Calculated properties

| crystal | symmetry | system | method | formation energy from the elements [eV/atom] | observed |
|---|---|---|---|---|---|
| CaSnTeO6 | #149 | - | r²SCAN | -1.9 | - |
| magnesium cadmium zinc arsenide (Mg7Cd3Zn2As8) | #25 | - | r2SCANh | -0.6 | - |
| SnS (stannous sulfide) | #29 | - | r2SCAN+rVV10 | -0.5 | SnS (Pnma): formation enthalpy = -100 kJ/mol (298 K) |
| zinc titanium oxide (Zn6Ti13O32) | #146 | - | HSE | -2.8 | - |
| indium tungsten nitride (In2WN4) | #148 | - | HSE | 0.0 | - |
| Ag6Mo2O9 | R-3m | - | r2SCAN+U | -1.0 | - |
| CsCa3Ge4 | Pmmn | - | r²SCAN | -0.6 | - |
| In3AsSe6 | #2 | spin-unpolarized | r2SCAN+rVV10 | -0.5 | - |
| intermetallic Pt2Cu | #164 | - | r2SCAN+D4 | -0.1 | - |
| zinc-blende CdS | F-43m | - | r2SCAN+rVV10 | -0.8 | formation enthalpy = -147.6 kJ/mol (powder, 298 K, oxide melt drop solution calorimetry) |
| Ta2Sb3S4 | #11 | - | r2SCAN+D4 | -0.8 | - |
| BeWO4 (beryllium tungstate) | #82 | - | r2SCAN+rVV10 | -2.5 | - |
| EuZn7Ni8(CN)32 | #111 | - | r²SCAN | 0.1 | - |
| lanthanum platinum selenide (La4PtSe3) | #65 | - | r2SCAN+rVV10 | -2.0 | - |
| intermetallic Ti2TaRe2Au2 | #139 | - | r²SCAN | -0.5 | - |
| CuNi2GeTe8 | #164 | - | r2SCAN+rVV10 | -0.1 | - |
| tin tantalum oxide (SnTa2O6) | #62 | - | r²SCAN | -2.7 | - |
| cadmium chromium iridium sulfide (Cd2Cr3IrS8) | #12 | - | r²SCAN | -0.8 | - |
| hafnium lead boride (Hf2Pb2B) | #166 | spin-unpolarized | r²SCAN | -0.4 | - |
| CrSeS | #74 | - | r²SCAN | -0.7 | - |
| SrAgCuTe2 | Pnma | - | HSE06+D3 | -0.9 | - |
| SrCaLaCu2ZnSi3 | #12 | - | r²SCAN | -0.5 | - |
| Al6AsP5 | #8 | - | r2SCAN+rVV10 | -0.7 | - |
| intermetallic Mg2TiVRh4 | #227 | - | GGA-PBEsol | -0.6 | - |